DFT results

Mo2Se3Te (P3m1), +1.6% biaxial strain in the (0001) plane
functional: GGA-PBEsol
computed band gap E_g: 0.50 eV
experiment: Mo2Se3Te (alloy, P63/mmc): optical gap 1.42 eV (1 layer, photoluminescence peak)

ordered AlSe0.625S0.375 (#156)
functional: HSE06@PBE
computed band gap E_g: 1.99 eV

sodium metaniobate (NaNbO3) (#127), at 8 GPa
functional: GGA-PBEsol
computed band gap E_g: 1.72 eV
experiment: NaNbO3 (Pbcm) at ambient pressure: band gap 3.48 eV

GaInAl2O6 (#146), at 6 GPa
functional: GGA-PBE
computed band gap E_g: 3.47 eV